Calculated properties

We ran PBE on CuZn2CdO4 [Pm] (remark: doubtful: the cell isn't fully relaxed) and found that its electronic density of states near the Fermi level (within about 0.2 eV) is 0.672 states/eV per atom and its highest spin magnetic moment among all atomic sites is 0.001 μB.
When orthorhombic Rh<sub>2</sub>Co<sub>4</sub>Ni [Imm2, orthorhombic] (-2.4% (100) biaxial strain) is calculated with optB86b-vdW, the electronic density of states near the Fermi level (within about 0.2 eV) is 1.361 states/eV per atom, the spin polarisation in the vicinity of the Fermi level is -32.53 % and the highest spin magnetic moment among all atomic sites is 1.699 μB.
When orthorhombic Cr<sub>3</sub>GaB<sub>4</sub> [Pmmm, orthorhombic] (+1.2% (001) biaxial strain) is calculated with PBE, the electronic density of states near the Fermi level (within about 0.2 eV) is 0.582 states/eV per atom.
When orthorhombic TiTaSi<sub>4</sub> [Amm2, orthorhombic] is calculated with LDA, the electronic density of states near the Fermi level (within about 0.2 eV) is 0.422 states/eV per atom.
When monoclinic Ni<sub>3</sub>Sn<sub>2</sub>Bi<sub>2</sub> [C2/m, monoclinic] (-3% biaxial strain in (010), no Poisson relaxation) is calculated with r²SCAN, the electronic density of states near the Fermi level (within about 0.2 eV) is 0.385 states/eV per atom, the elastic strain energy is 24.70 meV/atom and the avg. in-plane stress (+ = tension) is -7.533 GPa.
We ran LDA on CuAu-I-type PtMn (remark: not the ground state) and found that its electronic density of states near the Fermi level (within about 0.2 eV) is 0.582 states/eV per atom, its average electron speed at the Fermi level is 4.553 10⁵ m/s, its spin polarisation in the vicinity of the Fermi level is -17.83 % and its highest spin magnetic moment among all atomic sites is 3.658 μB. In the lab, it shows an ordered moment of 4.3 μB (tetragonal, for Mn, 290 K).
We ran PW91 on a nanosheet of ZrSnSe<sub>4</sub> and found that its electronic density of states near the Fermi level (within about 0.2 eV) is 0.227 states/eV per atom.
We ran LDA (VWN) on CrNbN2 [R-3m] and found that its electronic density of states near the Fermi level (within about 0.2 eV) is 0.496 states/eV per atom, its average electron speed at the Fermi level is 5.127 10⁵ m/s, its spin polarisation in the vicinity of the Fermi level is -8.63 % and its highest spin magnetic moment among all atomic sites is 1.672 μB.
We ran LDA on hexagonal KGeAsCl<sub>2</sub> [P-6m2, hexagonal] (pressure: 1.5 GPa) and found that its electronic density of states near the Fermi level (within about 0.2 eV) is 1.127 states/eV per atom.
When fcc Co is calculated with PBE+SOC, the electronic density of states near the Fermi level (within about 0.2 eV) is 1.174 states/eV per atom, the average electron speed at the Fermi level is 3.681 10⁵ m/s and the highest spin magnetic moment among all atomic sites is 1.726 μB. Experiment gives Co (cubic close-packed (fcc), nanocrystalline, Fm-3m) an ordered moment of 1.8 μB (film, 21.6 nm, for Co, 300 K, SQUID magnetometry).
We ran WC on Sn4As [I4/mmm] (on the lattice of Bi4As) and found that its electronic density of states near the Fermi level (within about 0.2 eV) is 0.596 states/eV per atom.
When monoclinic AuAgSn<sub>3</sub> [C2, monoclinic] is calculated with r²SCAN+rVV10, the electronic density of states near the Fermi level (within about 0.2 eV) is 0.351 states/eV per atom.
When L1₁-ordered CuPt (lattice parameters set to NiPt values) is calculated with PBE (remark: doubtful), the electronic density of states near the Fermi level (within about 0.2 eV) is 0.420 states/eV per atom.
When hexagonal TiMo<sub>3</sub>N<sub>4</sub> [P-6m2, hexagonal] is calculated with PBEsol, the electronic density of states near the Fermi level (within about 0.2 eV) is 0.453 states/eV per atom.
When perovskite MgCNi<sub>3</sub> is calculated with revPBE, the electronic density of states near the Fermi level (within about 0.2 eV) is 0.887 states/eV per atom.
When tetragonal ordered Ba<sub>0.5</sub>Ca<sub>0.5</sub>NbO<sub>3</sub> [P4/mmm, tetragonal] is calculated with PBE, the electronic density of states near the Fermi level (within about 0.2 eV) is 0.249 states/eV per atom.
We ran WC on tetragonal PbSrGe<sub>2</sub>O<sub>6</sub> [P4/mmm, tetragonal] (remark: doubtful) and found that its electronic density of states near the Fermi level (within about 0.2 eV) is 0.033 states/eV per atom.
When orthorhombic Mn<sub>5</sub>FeGe<sub>2</sub> [Amm2, orthorhombic] (shear strain of +4.5% between the [100] and [010] directions) is calculated with WC, the electronic density of states near the Fermi level (within about 0.2 eV) is 0.843 states/eV per atom, the spin polarisation in the vicinity of the Fermi level is 24.25 % and the highest spin magnetic moment among all atomic sites is 1.549 μB.
When orthorhombic ordered Hf<sub>0.5</sub>Zr<sub>0.5</sub>VSi<sub>2</sub> [Pmm2, orthorhombic] (pressure: 10 GPa) is calculated with PBEsol, the electronic density of states near the Fermi level (within about 0.2 eV) is 0.487 states/eV per atom.
When cubic NbFe<sub>3</sub> [Fm-3m, cubic] (lattice parameters set to NbW<sub>3</sub> values) is calculated with PBE, the electronic density of states near the Fermi level (within about 0.2 eV) is 0.942 states/eV per atom, the average electron speed at the Fermi level is 3.406 10⁵ m/s, the spin polarisation in the vicinity of the Fermi level is -14.33 % and the highest spin magnetic moment among all atomic sites is 2.810 μB.
When La2HgGeO6 [P4/mmm, No. 123] is calculated with PBEsol, the electronic density of states near the Fermi level (within about 0.2 eV) is 0.321 states/eV per atom.
We ran PBE on tetragonal ordered Ag<sub>2</sub>Sb<sub>0.5</sub>As<sub>0.5</sub> [P4mm, tetragonal] ([100] axis strained uniaxially by +1.5%) and found that its electronic density of states near the Fermi level (within about 0.2 eV) is 0.423 states/eV per atom, its elastic strain energy is 0.380 meV/atom and its σ<sub>uniaxial</sub> (tensile > 0) is 0.545 GPa.
We ran r²SCAN on Fe6GaSn [P-6m2] (no spin) and found that its electronic density of states near the Fermi level (within about 0.2 eV) is 2.537 states/eV per atom.
When rhombohedral Li<sub>4</sub>AgInSn<sub>2</sub> [R-3m, rhombohedral] is calculated with PBEsol, the electronic density of states near the Fermi level (within about 0.2 eV) is 0.313 states/eV per atom.
When hexagonal ordered NbP<sub>0.5</sub>As<sub>0.5</sub> [P-6m2, hexagonal] is calculated with PBEsol, the electronic density of states near the Fermi level (within about 0.2 eV) is 0.413 states/eV per atom and the average electron speed at the Fermi level is 3.020 10⁵ m/s.
When orthorhombic NbTiSi<sub>4</sub> [F222, orthorhombic] (pressure: 2.5 GPa) is calculated with r²SCAN+rVV10, the electronic density of states near the Fermi level (within about 0.2 eV) is 0.241 states/eV per atom.
We ran PBE on Nb3Ga2 [P4/mbm] and found that its electronic density of states near the Fermi level (within about 0.2 eV) is 0.413 states/eV per atom.
We ran PW91 on orthorhombic FeMnLiNi [Pmmm, orthorhombic] and found that its electronic density of states near the Fermi level (within about 0.2 eV) is 0.753 states/eV per atom, its average electron speed at the Fermi level is 2.979 10⁵ m/s, its spin polarisation in the vicinity of the Fermi level is -59.32 % and its highest spin magnetic moment among all atomic sites is 3.388 μB.
When Co7Ni [Pmm2] is calculated with PBEsol, the electronic density of states near the Fermi level (within about 0.2 eV) is 0.821 states/eV per atom, the spin polarisation in the vicinity of the Fermi level is -60.38 % and the highest spin magnetic moment among all atomic sites is 1.587 μB.
When tetragonal LaMn<sub>2</sub>Ge<sub>2</sub> [I4/mmm, tetragonal] (-3% (001) biaxial strain) is calculated with PBEsol, the electronic density of states near the Fermi level (within about 0.2 eV) is 0.646 states/eV per atom, the spin polarisation in the vicinity of the Fermi level is -26.35 % and the highest spin magnetic moment among all atomic sites is 2.197 μB. When LaMn2Ge2 (I4/mmm) is measured, the ordered moment is 3.13 μB (for Mn, roughly, the total of in-plane spiral and ferromagnetic components, at 28 K, by neutron diffraction, on a powder).
When B2 PdLi (+1% (001) biaxial strain) is calculated with PBEsol, the electronic density of states near the Fermi level (within about 0.2 eV) is 0.348 states/eV per atom, the average electron speed at the Fermi level is 7.427 10⁵ m/s, the elastic strain energy is 0.582 meV/atom and the avg. in-plane stress (+ = tension) is 0.818 GPa.
We ran LDA on Si4GeCSn2 [Cm] (+1.5% biaxial strain in the (001) plane) and found that its electronic density of states near the Fermi level (within about 0.2 eV) is 0.091 states/eV per atom, its elastic strain energy is 4.532 meV/atom and its avg. in-plane stress (+ = tension) is 2.399 GPa.